DFT results

According to HSEsol, trigonal Cu₂AlGaO₄ in P3̄m1 has a computed E_g of 2.64 eV. As measured, CuAl0.5Ga0.5O2 (alloy, R-3m) has a band gap of 2.84 eV (optical absorption).
At the AM05 level, orthorhombic RuRh₂Ni₃Al₆ in Pmm2 shows a formation energy per atom of -0.81 eV per atom.
At the LDA level, AgInAsCl in P3m1 (+2% biaxial strain in the (0001) plane, other dimensions held) (remark: without LO-TO splitting) shows a highest Γ-point phonon frequency of 230 1/cm.
At the PBE level, hexagonal MgAu₂Al in P6₃/mmc (uniaxial strain ε = -1% along [0001]) (remark: doubtful: the k-mesh, or the interpolation on it, may be too coarse) shows an average DOS within approximately ±0.2 eV of the Fermi level of 0.219 states/eV per atom.